First-principles data

compound & symmetry & case & measured & theory & remark & result \\
\hline
LiF & Fm-3m & -1% biaxial strain in the (111) plane & unstrained LiF (Fm-3m): thermal conductivity = 10 W/(m K) (273 K, isotopically pure 7Li), thermal conductivity = 17.6 W/(m K) (300 K), thermal conductivity = 0.1 W/(cm K) (273 K, lattice part, isotopically pure 7Li) & PET-MAD-S 1.6 (machine-learned potential) & - & κ$_{l}$,avg (300 K) 16.40 W/(m K); lattice thermal conductivity perpendicular to the c axis at 300 K 16.15 W/(m K); c-axis phonon thermal conductivity κ$_{ph}$ at T = 300 K 16.91 W/(m K); isotropic average of the lattice thermal conductivity tensor at 300 K in the absence of isotopic disorder 16.53 W/(m K) \\
2H-GeC & - & external pressure of 1.5 GPa & - & PET-OMAD-S+D3(BJ) (machine-learned potential) & - & κ$_{l}$,avg (300 K) 267.0 W/(m K); lattice thermal conductivity perpendicular to the c axis at 300 K 274.0 W/(m K); c-axis phonon thermal conductivity κ$_{ph}$ at T = 300 K 252.9 W/(m K); isotropic average of the lattice thermal conductivity tensor at 300 K in the absence of isotopic disorder 937.3 W/(m K) \\
GaAlN2 & P4/mmm & at 10 GPa & - & PET-OMat-S (machine-learned potential) & - & κ$_{l}$,avg (300 K) 32.68 W/(m K); lattice thermal conductivity perpendicular to the c axis at 300 K 34.72 W/(m K); c-axis phonon thermal conductivity κ$_{ph}$ at T = 300 K 28.59 W/(m K); isotropic average of the lattice thermal conductivity tensor at 300 K in the absence of isotopic disorder 33.00 W/(m K) \\
β-ZrNCl & - & external pressure of 3 GPa & - & PET-OMat-S+D3(BJ) (machine-learned potential) & - & κ$_{l}$,avg (300 K) 14.45 W/(m K); lattice thermal conductivity perpendicular to the c axis at 300 K 20.05 W/(m K); c-axis phonon thermal conductivity κ$_{ph}$ at T = 300 K 3.244 W/(m K); isotropic average of the lattice thermal conductivity tensor at 300 K in the absence of isotopic disorder 15.41 W/(m K) \\
Li$_{2}$O & Fm$\bar{3}$m & - & - & DFT-PBEsol & doubtful & κ$_{l}$,avg (300 K) 19.54 W/(m K); isotropic average of the lattice thermal conductivity tensor at 300 K in the absence of isotopic disorder 20.14 W/(m K) \\
15R-SiC & R3m & - & SiC (4H, P63mc): thermal conductivity = 5 W/(cm K); SiC (6H, P63mc): thermal conductivity = 273 W/(m K) (single crystal, along c, 300 K, semi-insulating) & DFT-PBEsol & doubtful: the k-mesh, or the interpolation on it, may be too coarse & κ$_{l}$,avg (300 K) 383.1 W/(m K); c-axis phonon thermal conductivity κ$_{ph}$ at T = 300 K 314.4 W/(m K); isotropic average of the lattice thermal conductivity tensor at 300 K in the absence of isotopic disorder 431.4 W/(m K) \\
ordered Mg$_{0.5}$Hg$_{0.5}$S & P$\bar{4}$m2 & biaxially strained by -2% in the (001) plane & - & PET-OMat-S (machine-learned potential) & - & κ$_{l}$,avg (300 K) 2.530 W/(m K); lattice thermal conductivity perpendicular to the c axis at 300 K 3.136 W/(m K); c-axis phonon thermal conductivity κ$_{ph}$ at T = 300 K 1.319 W/(m K); isotropic average of the lattice thermal conductivity tensor at 300 K in the absence of isotopic disorder 2.562 W/(m K) \\
zinc-blende AlAs & F-43m & - & thermal conductivity = 84 W/(m K) (sphalerite, 300 K) & PET-OMat-S+D3(BJ) (machine-learned potential) & - & κ$_{l}$,avg (300 K) 76.18 W/(m K); isotropic average of the lattice thermal conductivity tensor at 300 K in the absence of isotopic disorder 76.18 W/(m K) \\
wurtzite CdSe & - & external pressure of 0.5 GPa & CdSe (P63mc) at ambient pressure: thermal conductivity = 7.498 W/(m K) (295 K, photopyroelectric diffusivity and effusivity); CdSe (hexagonal, point group 6mm, P63mc) at ambient pressure: thermal conductivity = 6.2 W/(m K) (single crystal, in the basal plane, 293 K), thermal conductivity = 6.9 W/(m K) (single crystal, along c, 293 K) & PET-MAD-S 1.6+D3(BJ) (machine-learned potential) & - & κ$_{l}$,avg (300 K) 6.217 W/(m K); lattice thermal conductivity perpendicular to the c axis at 300 K 5.936 W/(m K); c-axis phonon thermal conductivity κ$_{ph}$ at T = 300 K 6.780 W/(m K); isotropic average of the lattice thermal conductivity tensor at 300 K in the absence of isotopic disorder 6.373 W/(m K) \\
B1 SrS & - & biaxially strained by +3% in the (111) plane & - & PET-MAD-S 1.6+D3(BJ) (machine-learned potential) & - & κ$_{l}$,avg (300 K) 9.978 W/(m K); lattice thermal conductivity perpendicular to the c axis at 300 K 10.11 W/(m K); c-axis phonon thermal conductivity κ$_{ph}$ at T = 300 K 9.716 W/(m K); isotropic average of the lattice thermal conductivity tensor at 300 K in the absence of isotopic disorder 10.04 W/(m K) \\
c-BAs & - & -1.5% uniaxial deformation along [110] & unstrained BAs (zincblende, F-43m): thermal conductivity = 1180 W/(m K) (single crystal, 298 K, isotopically pure 11B, highest of many spots, time-domain thermoreflectance) & PET-MAD-S 1.6 (machine-learned potential) & - & κ$_{l}$,avg (300 K) 1205 W/(m K); isotropic average of the lattice thermal conductivity tensor at 300 K in the absence of isotopic disorder 1369 W/(m K) \\
NiTiSi & F$\bar{4}$3m & external pressure of 5 GPa & - & PET-OMat-S (machine-learned potential) & - & κ$_{l}$,avg (300 K) 36.18 W/(m K); isotropic average of the lattice thermal conductivity tensor at 300 K in the absence of isotopic disorder 41.20 W/(m K) \\